DFT results

crystal  symmetry  system  method  remark  result  expt.
Co$_{2}$Ni$_{2}$Cu  -  (001) thin film, ca. 12 Å thick, in the ordered crystal's own setting, outermost Co sites occupied by Ru  PBEsol  -  D(E) averaged from about 0.2 eV below to about 0.2 eV above E$_{F}$ 1.276 states/eV per atom; DOS spin polarization near E$_{F}$ -38.10 %; maximum local spin moment 1.701 μ_B  -
CaF2-type CoSi$_{2}$ (111) surface  -  d$_{slab}$ = 12.2 Å  MACE-MPA-0 (machine-learned potential)  -  surface formation energy 1.51 J m⁻²  -
Ge$_{2}$Si$_{7}$C$_{3}$  Cm, monoclinic  In-for-Ge substitution (In$_{Ge}$) (4-fold site), 1-in-6 replacement  PET-OMAD-S+D3(BJ) (machine-learned potential)  -  energy of substitution 1.24 eV  -
Rh (111) surface  -  d$_{slab}$ = 4.4 Å  r²SCAN  -  work function φ 5.17 eV  work function 5.46 eV (single crystal, (111) face, recommended value from a review of measurements)
L21 AuAgZn$_{2}$ (110) surface  -  d$_{slab}$ = 8.8 Å  r²SCAN+rVV10  -  D(E) averaged from about 0.2 eV below to about 0.2 eV above E$_{F}$ 0.279 states/eV per atom  -
HfSSe  P3m1  neutral Se vacancy (site 2 of 3), 36-atom cell  PBE+D3(BJ)  -  average outward displacement of the defect's nearest neighbors 0.060 angstrom; maximum displacement of a host atom from its unrelaxed position 0.061 angstrom  -
SrB4S7  Pmn21  -  r²SCAN+rVV10  -  computed largest spacing between adjacent energy levels near the Fermi level 3.060 eV; computed HOMO-LUMO energy gap ΔE$_{HL}$ 3.060 eV  -
3C-GeC  -  B-for-C substitution (B$_{C}$), 1-in-16 replacement  PBE+D3  doubtful: it includes the strain energy of another functional's geometry  energy of substitution 0.70 eV  -